Relaxed structures from a DFT study of K on Si's site in ZrSiO4 (I41/amd)

They can include metastable forms and reference structures, such as a clean host or a free molecule. Learned potentials proposed many of the starting structures, and made any amorphous part.

A periodic cell (KO64Si15Zr16, charge +2, net moment 1 μB), relaxed in DD-RSH-CAM with forces of up to 0.24 eV/Å left:
96
Lattice="6.6226 -6.6226 5.988 6.6226 6.6226 5.988 -6.6226 -6.6226 5.988" pbc="T T T"
O 1.046 0.536 2.311
O 1.202 -1.818 2.665
O -1.204 -1.657 2.653
Si -0.002 -1.693 3.741
Zr 3.434 1.669 3.735
O 3.305 -0.447 4.144
O 3.36 -2.871 4.198
O -0.041 -2.88 4.838
O 0.065 -0.472 4.797
Si 3.335 -1.644 5.246
Zr -0.008 -4.959 5.269
O 2.091 1.67 5.529
O -2.133 -4.947 5.62
O 4.526 1.667 5.638
O 2.163 -4.959 5.656
O 4.656 -4.97 5.749
O -4.605 -4.929 5.712
O 2.13 -1.661 6.327
O 4.567 -1.619 6.312
Si -3.313 -4.948 6.72
Zr 0.003 -1.653 6.707
Zr 6.651 -1.313 6.698
Si 3.257 1.674 6.669
Si 3.351 -4.979 6.752
Zr 6.615 4.875 6.752
O 0.014 -3.757 7.145
O 6.637 0.573 7.147
O 6.597 2.901 7.14
O 0.01 -6.175 7.16
O 6.774 -6.118 7.344
O -3.213 -6.154 7.8
O 3.315 -6.183 7.817
K 5.947 -3.831 7.769
O -3.306 -3.744 7.806
O 3.392 -3.744 7.808
O 3.276 0.471 7.765
O 3.283 2.873 7.767
Zr -3.294 -8.286 8.245
Zr 3.299 -8.259 8.235
Si 0.038 -4.96 8.221
Zr 3.267 -1.616 8.242
Si 6.614 1.752 8.263
O 7.78 -1.676 8.588
O 1.193 -1.624 8.649
O 5.407 -1.545 8.638
O -1.206 -8.318 8.686
O 1.2 -8.323 8.676
O -1.22 -1.636 8.655
O 7.831 -4.97 8.917
O -1.175 -4.931 9.303
O 1.215 -4.934 9.311
O 5.393 1.688 9.292
O 7.805 1.701 9.338
O 5.298 -5.058 9.596
Si -0.012 -1.636 9.718
Si 6.615 -1.611 9.728
Zr 3.338 1.681 9.673
Zr 9.893 1.67 9.747
Si 0.002 -8.311 9.757
Zr 3.361 -4.979 9.816
O 3.299 -9.501 10.15
O 9.929 -2.85 10.136
O 3.274 -7.086 10.161
O 3.301 -2.821 10.152
O 3.28 -0.4 10.153
O 9.934 -0.433 10.164
O 6.629 -2.867 10.735
O 0.008 -7.031 10.777
O -0.005 -2.837 10.799
O -0.006 -0.435 10.821
O 6.64 -0.423 10.81
O 0.004 -9.485 10.915
Zr 0.04 -11.639 10.959
Si 3.299 -8.289 11.227
Zr 6.442 -4.987 11.2
Zr 0.02 -4.889 11.164
Si 3.304 -1.619 11.232
Si 9.931 -1.648 11.232
O 2.047 -4.943 11.686
O 4.455 -4.963 11.807
O 2.077 -8.267 12.298
O 4.502 -8.266 12.311
O 4.519 -1.651 12.308
O 8.723 -1.651 12.308
O 2.092 -1.609 12.315
O 11.156 -1.641 12.293
Zr 6.629 -1.658 12.722
Si 3.215 -4.957 12.798
O 6.589 -6.191 13.104
O 6.592 -3.738 13.097
O 3.199 -6.172 13.858
O 3.238 -3.749 13.863
Si 6.592 -4.961 14.123
Zr 3.319 -8.269 14.226
O 5.409 -4.966 15.239
O 7.806 -4.963 15.216

A periodic cell (KO64Si15Zr16, charge +1), relaxed in DD-RSH-CAM with forces of up to 0.17 eV/Å left:
96
Lattice="6.6226 -6.6226 5.988 6.6226 6.6226 5.988 -6.6226 -6.6226 5.988" pbc="T T T"
O 1.282 0.777 1.876
O 1.201 -1.708 2.675
O -1.213 -1.64 2.661
Si -0.009 -1.666 3.742
Zr 3.354 1.653 3.726
O 3.344 -2.87 4.201
O 3.33 -0.454 4.158
O -0.025 -2.878 4.819
O 0.009 -0.491 4.844
Zr -0.014 -4.954 5.274
Si 3.333 -1.649 5.252
O -4.542 -4.955 5.625
O -2.118 -4.938 5.628
O 2.08 1.671 5.561
O 4.511 1.674 5.648
O 2.153 -4.953 5.668
O 4.628 -4.958 5.729
O 2.125 -1.661 6.328
O 4.562 -1.621 6.319
Si -3.316 -4.98 6.723
Zr -0.01 -1.664 6.705
Zr 6.635 -1.298 6.701
Si 3.256 1.676 6.686
Si 3.353 -4.971 6.758
Zr 6.619 4.963 6.762
O 0.003 -3.766 7.145
O 6.619 0.592 7.148
O 0.006 -6.185 7.174
O 6.704 -6.072 7.177
O 6.606 2.946 7.166
O -3.055 -6.174 7.797
O 3.299 -6.183 7.814
O -3.379 -3.762 7.796
O 3.415 -3.738 7.81
O 3.275 0.466 7.775
O 3.279 2.876 7.78
K 6.123 -3.866 7.863
Zr 3.298 -8.257 8.243
Si 0.008 -4.966 8.231
Zr 3.275 -1.627 8.242
Zr -3.297 -8.26 8.253
Si 6.611 1.777 8.265
O -1.226 -1.667 8.644
O 7.778 -1.653 8.594
O 1.191 -1.65 8.639
O 5.412 -1.55 8.635
O -1.204 -8.346 8.696
O 1.198 -8.332 8.689
O 7.863 -5.199 9.122
O -1.197 -4.909 9.315
O 1.195 -4.931 9.315
O 5.393 1.694 9.298
O 7.805 1.702 9.34
O 5.264 -5.069 9.584
Si -0.016 -1.663 9.703
Si 6.613 -1.602 9.734
Zr 3.324 1.681 9.696
Si 0 -8.327 9.772
Zr 3.343 -4.977 9.822
Zr 9.901 1.674 9.756
O 9.919 -2.845 10.135
O 3.301 -0.417 10.148
O 3.297 -9.493 10.151
O 3.259 -7.084 10.171
O 3.29 -2.829 10.156
O 9.927 -0.435 10.166
O 6.626 -2.868 10.726
O -0.004 -7.036 10.78
O -0.002 -2.834 10.81
O -0.018 -0.449 10.774
O 6.635 -0.421 10.818
O 0.006 -9.491 10.937
Zr 0.037 -11.68 11.012
Zr 6.466 -5.019 11.147
Si 3.287 -8.29 11.233
Zr -0.011 -4.873 11.171
Si 3.309 -1.627 11.233
Si 9.928 -1.649 11.234
O 2.04 -4.942 11.693
O 4.458 -4.966 11.81
O 2.062 -8.265 12.301
O 4.485 -8.282 12.32
O 4.526 -1.673 12.303
O 8.718 -1.658 12.311
O 2.1 -1.59 12.315
O 11.15 -1.632 12.297
Zr 6.622 -1.673 12.736
Si 3.218 -4.955 12.801
O 6.585 -6.2 13.115
O 6.597 -3.75 13.096
O 3.2 -6.174 13.86
O 3.23 -3.743 13.865
Si 6.588 -4.967 14.135
Zr 3.308 -8.281 14.226
O 5.402 -4.971 15.249
O 7.802 -4.971 15.223

A periodic cell (KO64Si15Zr16, net moment 1 μB), relaxed in DD-RSH-CAM with forces of up to 0.13 eV/Å left:
96
Lattice="6.6226 -6.6226 5.988 6.6226 6.6226 5.988 -6.6226 -6.6226 5.988" pbc="T T T"
O 0.714 0.248 1.427
O 1.249 -1.788 2.733
O -1.179 -1.627 2.655
Si 0.012 -1.679 3.751
Zr 3.222 1.655 3.839
O 3.347 -2.87 4.197
O 3.347 -0.461 4.177
O -0.047 -2.883 4.836
O 0.004 -0.501 4.84
Zr -0.028 -4.945 5.301
Si 3.336 -1.654 5.254
O 4.535 -4.898 5.598
O 2.106 -4.951 5.673
O -4.656 -4.926 5.687
O -2.185 -4.947 5.672
O 4.579 1.672 5.709
O 2.151 1.674 5.799
O 2.13 -1.657 6.328
O 4.561 -1.615 6.321
Si 3.342 -4.948 6.726
Zr -0.007 -1.651 6.705
Zr 6.614 -1.298 6.712
Zr 6.619 4.933 6.745
Si -3.4 -4.966 6.751
Si 3.381 1.674 6.796
O 6.185 -6.108 6.902
O -0.018 -3.761 7.148
O -0.016 -6.176 7.172
O 6.615 0.581 7.18
O 6.601 2.937 7.179
O -3.321 -6.191 7.795
O 3.351 -6.173 7.774
O -3.455 -3.734 7.796
O 3.406 -3.723 7.773
K 6.783 -3.952 7.893
O 3.392 0.458 7.87
O 3.386 2.883 7.875
Si -0.004 -4.96 8.243
Zr 3.298 -1.654 8.248
Zr -3.307 -8.269 8.258
Zr 3.317 -8.247 8.251
Si 6.605 1.776 8.282
O -1.212 -1.664 8.638
O 1.213 -1.682 8.62
O 5.444 -1.626 8.615
O 7.804 -1.593 8.621
O -1.2 -8.322 8.69
O 1.21 -8.313 8.696
O -1.208 -4.925 9.308
O 1.211 -4.932 9.296
O 5.403 1.704 9.344
O 7.806 1.709 9.343
O 5.333 -4.954 9.5
O 7.952 -5.015 9.56
Si 0.009 -1.667 9.683
Si 6.62 -1.579 9.739
Zr 3.322 1.68 9.747
Zr 9.877 1.682 9.729
Si 0.002 -8.306 9.765
Zr 3.44 -4.959 9.788
O 3.323 -2.826 10.141
O 9.919 -2.823 10.147
O 3.291 -9.486 10.184
O 3.297 -7.079 10.154
O 3.29 -0.42 10.185
O 9.938 -0.42 10.178
O 0.04 -0.432 10.707
O -0.005 -7.032 10.788
O 0.002 -2.832 10.797
O 6.641 -2.791 10.782
O 6.604 -0.381 10.803
Zr -0.056 -11.636 10.911
O -0.013 -9.485 10.912
Zr 6.624 -4.982 11.078
Zr 0.008 -4.878 11.142
Si 3.282 -8.268 11.241
Si 3.312 -1.646 11.243
Si 9.928 -1.64 11.242
O 2.044 -4.945 11.689
O 4.474 -4.979 11.756
O 4.476 -8.27 12.331
O 2.045 -8.242 12.295
O 2.1 -1.693 12.307
O 4.524 -1.651 12.315
O 11.143 -1.681 12.3
O 8.724 -1.633 12.326
Zr 6.619 -1.661 12.729
Si 3.248 -4.961 12.765
O 6.627 -6.209 13.101
O 6.615 -3.726 13.079
O 3.216 -6.173 13.843
O 3.259 -3.756 13.847
Si 6.623 -4.959 14.082
Zr 3.322 -8.272 14.238
O 5.409 -4.964 15.176
O 7.816 -4.939 15.194

A periodic cell (KO64Si15Zr16, charge -1), relaxed in DD-RSH-CAM with forces of up to 0.14 eV/Å left:
96
Lattice="6.6226 -6.6226 5.988 6.6226 6.6226 5.988 -6.6226 -6.6226 5.988" pbc="T T T"
O 1.234 -1.629 2.664
O -1.213 -1.544 2.673
Si 0.017 -1.613 3.716
Zr 3.194 1.651 3.765
O 3.328 -2.868 4.134
O 3.331 -0.449 4.156
O 0.004 -2.843 4.776
O 0 -0.431 4.834
Zr -0.01 -4.961 5.184
Si 3.323 -1.663 5.212
O -4.455 -4.982 5.597
O 2.076 -4.969 5.64
O 4.5 -4.95 5.64
O -2.091 -4.955 5.666
O 4.589 1.654 5.694
O 2.234 1.688 5.828
O 2.113 -1.664 6.282
O 4.511 -1.659 6.302
Zr 6.648 -1.75 6.615
Zr 6.644 5.086 6.631
Si -3.323 -4.972 6.733
Si 3.288 -4.965 6.679
Zr -0.001 -1.66 6.701
O 6.765 -3.631 6.845
Si 3.461 1.666 6.825
O 6.68 -6.276 6.867
O -0.053 -6.17 7.093
O -0.049 -3.764 7.098
O 6.65 0.458 7.149
O 6.646 2.868 7.147
O -3.334 -6.194 7.778
O 3.317 -6.144 7.794
O -3.361 -3.758 7.788
O 3.308 -3.782 7.793
O 3.419 0.446 7.862
O 3.431 2.879 7.87
Zr -3.329 -8.258 8.197
Zr 3.333 -8.29 8.214
Si -0.161 -4.968 8.162
Zr 3.321 -1.63 8.207
Si 6.652 1.665 8.215
K 5.773 -4.89 8.472
O -1.217 -8.202 8.558
O 1.218 -8.187 8.581
O 1.217 -1.759 8.572
O -1.214 -1.71 8.581
O 7.856 -1.664 8.644
O 5.409 -1.79 8.666
O 1.056 -4.97 9.244
O -1.316 -4.963 9.253
O 5.445 1.662 9.31
O 7.852 1.676 9.303
Si -0.009 -8.203 9.636
Zr 2.971 -4.955 9.605
O 7.878 -4.998 9.618
Si 0.005 -1.721 9.645
Si 6.647 -1.691 9.703
Zr 9.965 1.649 9.726
Zr 3.334 1.666 9.767
O 3.326 -9.44 10.132
O 3.277 -7.017 10.108
O 3.196 -2.865 10.074
O 9.944 -2.865 10.145
O 3.333 -0.462 10.127
O 9.953 -0.445 10.155
O -0.03 -9.437 10.624
O 0.03 -0.487 10.635
O 0.001 -7.009 10.73
O 4.8 -4.797 10.729
O -0.001 -2.916 10.734
O 6.694 -2.865 10.82
O 6.619 -0.454 10.757
Si 3.323 -8.226 11.195
Si 3.303 -1.684 11.18
Si 9.944 -1.659 11.213
Zr 0.062 -11.583 11.29
Zr -0.063 -4.957 11.253
Zr 6.907 -4.985 11.356
O 2.161 -4.947 11.596
O 4.645 -5.382 11.996
O 4.529 -1.725 12.226
O 4.526 -8.257 12.268
O 2.126 -8.21 12.263
O 2.127 -1.683 12.274
O 8.74 -1.653 12.29
O 11.138 -1.666 12.294
Zr 6.623 -1.653 12.673
Si 3.227 -5.016 12.79
O 6.802 -6.208 13.218
O 6.671 -3.759 13.181
O 3.301 -3.764 13.772
O 3.206 -6.199 13.853
Zr 3.288 -8.318 14.205
Si 6.673 -4.973 14.262
O 5.408 -4.996 15.252
O 7.891 -4.929 15.306

A periodic cell (KO64Si15Zr16, charge -2, net moment 1 μB), relaxed in DD-RSH-CAM with forces of up to 0.18 eV/Å left:
96
Lattice="6.6226 -6.6226 5.988 6.6226 6.6226 5.988 -6.6226 -6.6226 5.988" pbc="T T T"
O -1.202 -1.623 2.66
O 1.233 -1.62 2.701
Si -0.003 -1.656 3.735
O 1.445 1.198 3.798
Zr 3.3 1.596 3.925
O 3.439 -0.506 4.148
O 3.34 -2.899 4.208
O 0.002 -2.901 4.785
O -0.106 -0.546 4.898
Si 3.324 -1.664 5.243
Zr 0.003 -4.975 5.252
O 4.444 -5.114 5.558
O -2.111 -4.962 5.683
O 2.075 -4.983 5.691
O -4.532 -4.924 5.677
O 4.591 1.644 5.734
O 2.174 1.772 5.896
O 2.096 -1.652 6.288
O 4.494 -1.495 6.33
O 6.086 -3.469 6.508
Zr 6.6 -1.461 6.634
Si 3.329 -4.993 6.727
Zr -0.01 -1.692 6.703
Zr 6.626 5.124 6.695
O 6.61 -6.21 6.849
Si -3.322 -4.989 6.758
Si 3.415 1.688 6.85
O 0.002 -6.19 7.148
O -0.007 -3.786 7.137
O 6.629 0.51 7.181
O 6.64 2.913 7.179
O 3.394 -3.74 7.742
O -3.304 -6.225 7.776
O 3.351 -6.182 7.814
O -3.399 -3.787 7.841
O 3.384 0.459 7.898
O 3.45 2.894 7.915
Zr -3.312 -8.27 8.234
Zr 3.347 -8.248 8.242
Si 0.022 -4.985 8.239
K 7.228 -4.234 8.178
Zr 3.327 -1.666 8.224
Si 6.624 1.727 8.251
O -1.192 -8.248 8.6
O 1.233 -8.225 8.615
O -1.219 -1.738 8.605
O 1.224 -1.733 8.591
O 5.416 -1.66 8.643
O 7.807 -1.68 8.606
O -1.183 -4.973 9.309
O 1.236 -4.952 9.291
O 5.427 1.663 9.341
O 7.83 1.663 9.329
O 5.38 -4.964 9.567
Si 0.009 -1.734 9.647
Si 0.014 -8.23 9.664
Si 6.621 -1.647 9.716
Zr 9.916 1.635 9.743
Zr 3.501 -4.969 9.782
Zr 3.317 1.669 9.773
O 3.315 -2.851 10.133
O 9.899 -0.487 10.125
O 3.306 -9.484 10.173
O 3.314 -7.08 10.169
O 9.923 -2.877 10.157
O 3.299 -0.444 10.175
O 0.008 -0.49 10.627
O 0.05 -9.465 10.667
O 0.006 -7.027 10.763
O 0.012 -2.88 10.769
O 6.694 -2.864 10.771
O 6.628 -0.444 10.788
Zr -0.043 -11.713 11.152
Si 3.295 -8.282 11.237
Zr 6.654 -5.051 11.196
Zr 0.052 -4.891 11.2
Si 3.318 -1.666 11.227
Si 9.929 -1.671 11.225
O 2.086 -4.964 11.687
O 4.509 -4.994 11.789
O 2.07 -8.271 12.29
O 4.478 -8.316 12.333
O 2.115 -1.674 12.299
O 4.538 -1.689 12.28
O 8.737 -1.656 12.31
O 11.146 -1.661 12.277
Zr 6.638 -1.685 12.696
Si 3.271 -4.974 12.778
O 6.646 -6.22 13.159
O 6.624 -3.744 13.158
O 3.243 -6.2 13.836
O 3.269 -3.764 13.851
Zr 3.306 -8.305 14.229
Si 6.636 -4.979 14.189
O 5.404 -5.006 15.241
O 7.852 -4.984 15.26

A periodic cell (KO64Si15Zr16, charge -3), relaxed in DD-RSH-CAM with forces of up to 0.11 eV/Å left:
96
Lattice="6.6226 -6.6226 5.988 6.6226 6.6226 5.988 -6.6226 -6.6226 5.988" pbc="T T T"
O -1.198 -1.619 2.656
O 1.243 -1.628 2.725
Si -0.006 -1.661 3.74
O 1.464 1.106 3.867
Zr 3.31 1.585 3.938
O 3.462 -0.522 4.139
O 3.329 -2.912 4.207
O -0.01 -2.913 4.781
O -0.143 -0.559 4.911
Zr -0.006 -4.98 5.236
Si 3.299 -1.675 5.236
O 4.415 -5.116 5.561
O -2.108 -4.965 5.677
O 2.061 -4.983 5.691
O -4.522 -4.901 5.688
O 4.575 1.634 5.733
O 2.164 1.821 5.908
O 2.061 -1.645 6.264
O 4.451 -1.512 6.333
Zr 6.558 -1.664 6.535
O 6.082 -3.511 6.608
Si 3.313 -4.98 6.732
Zr -0.023 -1.686 6.726
Zr 6.628 5.151 6.68
Si -3.312 -4.988 6.758
O 6.63 -6.208 6.888
Si 3.406 1.696 6.855
O -0.015 -6.175 7.13
O -0.017 -3.775 7.142
O 6.619 0.458 7.153
O 6.635 2.88 7.176
O 3.346 -3.731 7.747
O -3.307 -6.229 7.771
O 3.354 -6.171 7.815
O -3.363 -3.794 7.851
O 3.358 0.464 7.894
O 3.462 2.902 7.915
Zr -3.311 -8.273 8.229
Zr 3.355 -8.241 8.23
Si 0.015 -4.981 8.237
K 7.33 -4.271 8.229
Zr 3.323 -1.662 8.23
Si 6.615 1.664 8.223
O 1.253 -8.136 8.546
O -1.185 -8.236 8.565
O -1.226 -1.724 8.617
O 1.21 -1.715 8.603
O 7.802 -1.716 8.609
O 5.367 -1.656 8.688
O -1.191 -4.979 9.307
O 1.232 -4.961 9.284
O 5.421 1.632 9.33
O 7.821 1.633 9.318
Si 0.046 -8.191 9.605
O 5.389 -4.966 9.571
Si -0.002 -1.704 9.673
Si 6.609 -1.664 9.702
Zr 9.911 1.626 9.734
Zr 3.503 -4.968 9.779
Zr 3.294 1.667 9.772
O 3.296 -2.857 10.14
O 9.892 -0.491 10.116
O 3.317 -9.478 10.161
O 3.316 -7.078 10.172
O 9.926 -2.885 10.153
O 3.282 -0.44 10.182
O 0.167 -9.433 10.551
O -0.013 -7.022 10.727
O -0.014 -0.464 10.655
O 0.006 -2.881 10.769
O 6.694 -2.874 10.773
O 6.633 -0.46 10.782
Zr -0.086 -11.567 11.237
Si 3.299 -8.285 11.234
Zr 6.652 -5.059 11.211
Zr 0.05 -4.924 11.224
Si 3.306 -1.667 11.224
Si 9.933 -1.675 11.214
O 2.093 -4.966 11.678
O 4.51 -4.989 11.793
O 2.088 -8.294 12.295
O 4.482 -8.325 12.332
O 2.116 -1.679 12.308
O 4.534 -1.691 12.265
O 8.741 -1.658 12.288
O 11.14 -1.658 12.276
Zr 6.641 -1.679 12.676
Si 3.27 -4.976 12.775
O 6.634 -6.201 13.174
O 6.624 -3.736 13.17
O 3.248 -6.2 13.831
O 3.26 -3.764 13.845
Zr 3.29 -8.306 14.218
Si 6.634 -4.962 14.218
O 5.396 -4.965 15.261
O 7.861 -4.972 15.267

A periodic cell (KO64Si15Zr16, charge -2, net moment 1 μB), relaxed in DD-RSH-CAM:
96
Lattice="6.6226 -6.6226 5.988 6.6226 6.6226 5.988 -6.6226 -6.6226 5.988" pbc="T T T"
O -1.208 -1.629 2.654
O 1.235 -1.573 2.733
Si -0.021 -1.643 3.744
Zr 3.516 1.628 3.824
O 1.52 1.135 4.007
O 3.485 -0.482 4.138
O 3.315 -2.879 4.185
O -0.01 -2.897 4.779
O -0.151 -0.528 4.91
Zr 0 -4.974 5.215
Si 3.306 -1.649 5.227
O 4.426 -5.076 5.573
O -2.095 -4.977 5.67
O 2.072 -4.974 5.685
O -4.514 -4.901 5.69
O 4.553 1.648 5.691
O 2.096 1.744 5.84
O 2.069 -1.622 6.257
O 4.465 -1.544 6.325
Zr 6.567 -1.679 6.559
Si -3.296 -4.974 6.741
Si 3.316 -4.976 6.736
O 6.175 -3.535 6.68
Zr -0.019 -1.679 6.717
Zr 6.62 5.137 6.673
Si 3.359 1.669 6.8
O 6.619 -6.223 6.888
O 0.019 -6.171 7.118
O 0.015 -3.77 7.127
O 6.617 0.464 7.151
O 6.639 2.881 7.168
O -3.32 -6.174 7.821
O 3.353 -6.175 7.811
O -3.318 -3.786 7.849
O 3.349 -3.739 7.766
O 3.344 0.455 7.858
O 3.389 2.884 7.854
Zr -3.316 -8.275 8.236
Zr 3.347 -8.25 8.217
Si 0.086 -4.974 8.207
Zr 3.324 -1.664 8.225
Si 6.607 1.669 8.221
K 7.379 -4.413 8.265
O -1.191 -8.212 8.563
O 1.243 -8.153 8.553
O 7.804 -1.766 8.617
O -1.229 -1.735 8.612
O 1.208 -1.71 8.596
O 5.367 -1.65 8.684
O -1.134 -4.972 9.275
O 1.27 -4.959 9.279
O 5.404 1.648 9.314
O 7.81 1.64 9.319
Si 0.034 -8.186 9.616
O 5.397 -4.98 9.598
Si -0.003 -1.707 9.668
Si 6.604 -1.678 9.703
Zr 3.287 1.664 9.746
Zr 3.482 -4.966 9.764
Zr 9.903 1.638 9.753
O 3.315 -9.481 10.143
O 3.299 -2.857 10.15
O 9.894 -0.496 10.116
O 3.314 -7.072 10.168
O 9.945 -2.905 10.153
O 3.276 -0.435 10.168
O 0.111 -9.427 10.574
O -0.007 -7.008 10.729
O -0.019 -0.47 10.655
O 0.007 -2.893 10.759
O 6.661 -2.882 10.789
O 6.637 -0.462 10.774
Si 3.3 -8.286 11.223
Zr 0.077 -4.929 11.248
Si 3.303 -1.655 11.222
Si 9.932 -1.682 11.21
Zr -0.082 -11.569 11.252
Zr 6.508 -5.012 11.302
O 2.086 -4.965 11.68
O 4.478 -4.964 11.813
O 2.094 -8.294 12.291
O 4.483 -8.319 12.323
O 2.116 -1.659 12.314
O 4.525 -1.662 12.275
O 8.732 -1.671 12.277
O 11.135 -1.664 12.274
Zr 6.638 -1.662 12.676
Si 3.237 -4.964 12.796
O 6.582 -6.194 13.196
O 6.592 -3.74 13.182
O 3.234 -6.19 13.839
O 3.237 -3.752 13.855
Zr 3.29 -8.286 14.208
Si 6.61 -4.96 14.245
O 5.375 -4.956 15.282
O 7.847 -4.97 15.276

A periodic cell (KO64Si15Zr16, charge -2, net moment 1 μB), relaxed in HSE06 with forces of up to 0.21 eV/Å left:
96
Lattice="6.6226 -6.6226 5.988 6.6226 6.6226 5.988 -6.6226 -6.6226 5.988" pbc="T T T"
O -1.208 -1.618 2.659
O 1.241 -1.623 2.706
Si -0.004 -1.653 3.738
O 1.441 1.161 3.773
Zr 3.296 1.591 3.902
O 3.447 -0.504 4.142
O 3.353 -2.912 4.214
O 0.001 -2.906 4.788
O -0.121 -0.542 4.904
Si 3.327 -1.664 5.244
Zr 0.001 -4.972 5.257
O 4.453 -5.133 5.56
O -2.103 -4.96 5.683
O 2.072 -4.981 5.69
O -4.538 -4.922 5.678
O 4.59 1.643 5.725
O 2.152 1.772 5.876
O 2.087 -1.654 6.285
O 4.497 -1.477 6.337
O 6.088 -3.45 6.483
Si 3.333 -4.994 6.727
Zr -0.014 -1.691 6.713
Zr 6.599 -1.461 6.655
Zr 6.63 5.138 6.7
Si -3.32 -4.991 6.758
Si 3.403 1.687 6.837
O 6.614 -6.192 6.88
O 0.003 -6.201 7.15
O -0.008 -3.779 7.14
O 6.626 0.518 7.18
O 6.637 2.934 7.18
O 3.401 -3.731 7.739
O -3.293 -6.232 7.779
O 3.344 -6.186 7.821
O -3.399 -3.786 7.849
O 3.373 0.454 7.891
O 3.442 2.901 7.903
Zr -3.309 -8.277 8.234
Zr 3.344 -8.25 8.242
Si 0.024 -4.988 8.24
K 7.221 -4.196 8.195
Zr 3.318 -1.661 8.226
Si 6.622 1.74 8.252
O -1.2 -8.254 8.605
O 1.242 -8.219 8.616
O -1.226 -1.737 8.616
O 1.23 -1.734 8.598
O 5.414 -1.664 8.639
O 7.814 -1.66 8.607
O -1.19 -4.979 9.31
O 1.247 -4.953 9.292
O 5.416 1.669 9.341
O 7.834 1.669 9.333
O 5.38 -4.969 9.546
Si 0.016 -8.23 9.665
Si 0.011 -1.732 9.658
Si 6.621 -1.642 9.719
Zr 9.922 1.63 9.738
Zr 3.495 -4.97 9.775
Zr 3.309 1.668 9.77
O 3.314 -2.86 10.131
O 9.895 -0.482 10.123
O 3.306 -9.491 10.169
O 3.309 -7.073 10.172
O 9.917 -2.887 10.155
O 3.304 -0.437 10.174
O 0.089 -9.504 10.64
O 0.013 -0.481 10.643
O 0.001 -7.032 10.772
O 0.009 -2.887 10.778
O 6.701 -2.873 10.766
O 6.622 -0.437 10.793
Zr -0.039 -11.703 11.16
Si 3.292 -8.285 11.238
Zr 6.654 -5.056 11.189
Zr 0.049 -4.892 11.205
Si 3.317 -1.669 11.226
Si 9.931 -1.673 11.226
O 2.083 -4.964 11.684
O 4.525 -4.992 11.782
O 2.062 -8.28 12.297
O 4.484 -8.325 12.335
O 2.109 -1.674 12.302
O 4.547 -1.695 12.278
O 8.73 -1.655 12.31
O 11.153 -1.658 12.28
Zr 6.637 -1.688 12.701
Si 3.277 -4.974 12.772
O 6.646 -6.232 13.161
O 6.625 -3.738 13.157
O 3.245 -6.209 13.829
O 3.271 -3.757 13.847
Zr 3.312 -8.303 14.229
Si 6.636 -4.982 14.19
O 5.394 -5.007 15.239
O 7.863 -4.989 15.256

A periodic cell (KO64Si15Zr16, charge -1), relaxed in HSE06 with forces of up to 0.23 eV/Å left:
96
Lattice="6.6226 -6.6226 5.988 6.6226 6.6226 5.988 -6.6226 -6.6226 5.988" pbc="T T T"
O -1.241 -1.635 2.662
O 1.217 -1.544 2.667
Zr 3.655 1.668 3.613
Si -0.017 -1.613 3.716
O 3.295 -2.824 4.144
O 3.336 -0.384 4.117
O -0.003 -2.85 4.777
O 0.007 -0.425 4.834
Zr 0.01 -4.96 5.186
Si 3.297 -1.6 5.207
O -2.07 -4.972 5.634
O 4.456 -4.988 5.593
O -4.514 -4.946 5.647
O 4.471 1.677 5.604
O 2.081 -4.952 5.667
O 1.97 1.221 6.007
O 2.089 -1.639 6.284
O 4.501 -1.577 6.275
Zr 6.596 -1.752 6.623
Zr 6.601 5.089 6.64
Si -3.285 -4.965 6.675
Si 3.322 -4.973 6.733
Zr 0 -1.657 6.706
Si 3.398 1.605 6.799
O 6.548 -6.273 6.889
O 6.444 -3.631 6.865
O 0.053 -6.179 7.094
O 0.046 -3.756 7.1
O 6.596 0.449 7.15
O 6.599 2.878 7.146
O -3.315 -6.15 7.793
O 3.335 -6.202 7.779
O -3.299 -3.775 7.79
O 3.366 -3.752 7.789
O 3.317 2.866 7.78
O 3.422 0.417 7.865
Zr -3.332 -8.291 8.214
Zr 3.323 -8.263 8.197
Si 0.169 -4.969 8.162
Zr 3.329 -1.692 8.217
Si 6.593 1.666 8.214
K 7.495 -4.877 8.459
O -1.228 -8.193 8.589
O 1.224 -8.206 8.562
O -1.225 -1.756 8.578
O 1.222 -1.702 8.587
O 5.383 -1.655 8.64
O 7.841 -1.8 8.661
O -1.053 -4.973 9.251
O 1.33 -4.961 9.255
O 5.385 1.678 9.303
O 7.807 1.662 9.31
Si 0.01 -8.211 9.644
O 5.382 -5.004 9.6
Zr 3.442 -4.973 9.75
Si -0.005 -1.713 9.652
Si 6.597 -1.691 9.702
Zr 3.276 1.649 9.724
Zr 9.912 1.667 9.762
O 3.293 -9.5 10.121
O 3.293 -7.066 10.143
O 3.304 -2.871 10.142
O 10.051 -2.873 10.069
O 9.906 -0.456 10.126
O 3.291 -0.437 10.155
O 0.038 -9.457 10.632
O -0.033 -0.466 10.642
O 0 -7.009 10.736
O 8.449 -4.783 10.725
O 0.002 -2.916 10.74
O 6.545 -2.873 10.819
O 6.63 -0.448 10.757
Si 3.298 -8.287 11.199
Zr 0.062 -4.957 11.248
Si 3.3 -1.659 11.213
Si 9.941 -1.687 11.179
Zr -0.068 -11.582 11.292
Zr 6.345 -4.986 11.352
O 2.03 -4.97 11.673
O 4.397 -4.928 11.805
O 8.707 -1.73 12.225
O 2.104 -8.285 12.294
O 4.518 -8.287 12.269
O 2.1 -1.665 12.296
O 4.513 -1.651 12.292
O 11.124 -1.687 12.275
Zr 6.622 -1.657 12.679
Si 3.162 -4.955 12.807
O 6.434 -6.217 13.22
O 6.582 -3.75 13.18
O 3.206 -6.183 13.844
O 3.19 -3.735 13.853
Zr 3.305 -8.25 14.192
Si 6.572 -4.973 14.262
O 7.847 -5.002 15.248
O 5.343 -4.921 15.302
